1. hexagonal close-packed Nb: HISS calculated E$_g$ 0.00 eV; vs observed: Nb (phase not stated): band gap = 0 eV (a metal, no gap)
2. LaLi5 (space group F-43m): PBEsol polycrystalline shear modulus in the Voigt-Reuss-Hill approximation 9.97 GPa, Hill Young's modulus E$_H$ 25.29 GPa, stiffness matrix element C11 30.14 GPa, stiffness matrix element C12 12.25 GPa, stiffness matrix element C44 10.72 GPa, VRH Poisson's ratio 0.269
3. BaLaBS$_4$ (space group C2/m): PET-MAD-S 1.6+D3(BJ) (machine-learned potential) E$_{form}$ -1.95 eV per atom
4. MnAu$_6$Ag$_2$ (space group C2/m), -2.4% biaxial strain in the (100) plane: PBEsol+DMFT largest persistent d-electron local moment in the paramagnet 3.915 μB, largest instantaneous d-shell magnetic moment 3.994 μB
5. Ba2LaTaO6 (space group P21/c), +1.2% biaxial strain in the (010) plane: HSE06 calculated smallest direct gap 5.152 eV, ΔE vs. the undeformed cell 2.985 meV per atom, mean in-plane normal stress in the tension-positive convention 2.599 GPa
6. CaB$_6$ (space group Pm$\bar{3}$m): PET-MAD-S 1.6 (machine-learned potential) polycrystalline shear modulus in the Voigt-Reuss-Hill approximation 90.91 GPa, Hill Young's modulus E$_H$ 223.9 GPa, stiffness matrix element C11 380.1 GPa, stiffness matrix element C12 18.43 GPa, stiffness matrix element C44 55.15 GPa, VRH Poisson's ratio 0.232; vs observed: Young's modulus = 452 GPa (CaB6 type)
7. Ca$_3$HgO (space group Pm$\bar{3}$m), on the lattice of Ca3ZnO: r2SCAN mean distance to the closest neighbouring atom 2.601 Å, average distance from the Hg site to its 12 nearest neighbors 3.396 Å
8. NbCo$_6$Ti$_5$ (space group Cmmm), at 2 GPa: PBEsol (remark: doubtful: the average over energy may be far from the value at the Fermi level itself, and can even change the other way) D(E) averaged from about 0.4 eV below to about 0.4 eV above E$_F$ 1.161 states/eV per atom
9. Cs$_2$MgMnAg$_2$S$_4$ (space group C222): r2SCAN maximum spin magnetic moment on a single atom 4.319 μB, 50th-percentile optical transition energy 6.237 eV
10. ZnCN$_2$ (space group R$\bar{3}$m): rev-vdW-DF2 calculated E$_g$ 1.99 eV; vs observed: ZnCN2 (I-42d): band gap = 4.32 eV (indirect gap)
11. FeCo$_2$Ni$_2$Pt (space group Amm2), Amm2 order with 71% unlike pairs: OFR2 net magnetic moment μ 1.33 μB/atom
12. Ba$_5$Se$_4$Te (space group I4/m): PET-OMAD-S+D3(BJ) (machine-learned potential) (remark: without LO-TO splitting) highest phonon wavenumber at q = 0 (without LO–TO splitting) 146 cm-1
13. Ba$_2$IrCuAl$_4$ (space group Amm2), +1.2% biaxial strain in the (100) plane: PET-OMat-S (machine-learned potential) volume per atom 24.4 Å³/atom
14. MoP (space group P-6m2), +2% biaxial strain in the (11-20) plane: HSE06 volume per atom 14.5 Å³/atom; vs observed: unstrained MoP (P-6m2): volume = 14.35 Å³/atom (diffraction)
15. Mg$_2$CdZnTe$_4$ (space group I$\bar{4}$2m), +2% biaxial strain in the (001) plane, other dimensions held: M08-SO calculated E$_g$ 3.39 eV
16. CsPbBr$_3$ (space group Amm2): PET-OMat-S (machine-learned potential) (remark: doubtful) relative energy vs. the Pm$\bar{3}$m polymorph -13.77 meV per atom
17. LaAuCuGa2 (space group P4/nmm): SevenNet-l3i5 (machine-learned potential) (remark: without LO-TO splitting) highest phonon wavenumber at q = 0 (without LO–TO splitting) 206 cm-1
18. RhNiAgIn3 (space group Amm2), -2% biaxial strain in the (001) plane: r2SCAN volume per atom 16.8 Å³/atom
19. Cu$_2$CdSiSe$_4$ (space group I$\bar{4}$2m): PBEsol volume per atom 21.9 Å³/atom
20. Mn$_4$Co$_5$ (space group I4/mmm): GAM net magnetic moment μ 2.57 μB/atom
21. Cd$_2$SSe (space group C2/m): HSE06 density 6.442 g/cm³, mean distance to the closest neighbouring atom 2.770 Å
22. Fe$_2$Co$_3$Ga (space group Cmmm): PBEsol D(E) averaged from about 0.2 eV below to about 0.2 eV above E$_F$ 0.457 states/eV per atom, near-E$_F$ spin polarization -11.34 %, maximum spin magnetic moment on a single atom 2.740 μB
23. Sc$_2$Mg$_3$Ge (space group Pm), on the lattice of Sc2Pb3Ge: PBEsol (remark: doubtful: it relaxed to a cell whose proportions differ from the given one's by over 8%) D(E) averaged from about 0.2 eV below to about 0.2 eV above E$_F$ 0.658 states/eV per atom
24. YPd5Te (space group P4/mmm): MACE-MPA-0 (machine-learned potential) E$_{form}$ -0.64 eV per atom
25. Mg$_2$Zn$_3$SSe$_4$ (space group R3m): PET-MAD-S 1.6 (machine-learned potential) volume per atom 23.4 Å³/atom
26. K$_2$Hf$_2$O$_5$ (space group C2/m): r2SCAN m$_e$* 0.51 m_e
27. La$_2$InTe (space group R$\bar{3}$m): LAK (remark: doubtful: it includes the strain energy of another functional's geometry) E$_{form}$ -1.11 eV per atom
28. tetradymite Bi$_2$Te$_2$S: M06-SX calculated smallest direct gap 0.834 eV; vs observed: band gap = 0.22 eV (polycrystal, from the Seebeck coefficient against temperature)
29. LaAlO (space group P4/nmm): MACE-MPA-0 (machine-learned potential) E$_{form}$ -1.99 eV per atom
30. HfZr$_2$Zn$_3$ (space group I4/mmm), I4/mmm order with 67% unlike pairs: PBEsol D(E) averaged from about 0.4 eV below to about 0.4 eV above E$_F$ 0.474 states/eV per atom, total energy with respect to the P4/mmm-ordered phase 0.483 meV per atom
31. Pd$_9$AgBi$_2$ (space group P4/mmm), at 4 GPa: r2SCAN D(E) averaged from about 0.4 eV below to about 0.4 eV above E$_F$ 0.586 states/eV per atom
32. trirutile Ta$_2$VO$_6$, +2% biaxial strain in the (001) plane: PBEsol (remark: not the ground state) calculated E$_g$ 0.00 eV